Simulation summary

With PET-OMat-S (machine-learned potential), we obtain for InGaN2 in R-3m a cell volume per atom of 11.4 A^3/atom.

Calculations on palladium monosulfide (PdS) in P42/mmc, tetragonal with DFT (PBEsol) yield a cell volume per atom of 18.5 A^3/atom. Experimentally, PdS (P42/m) has a volume of 17.08 Å³/atom (diffraction).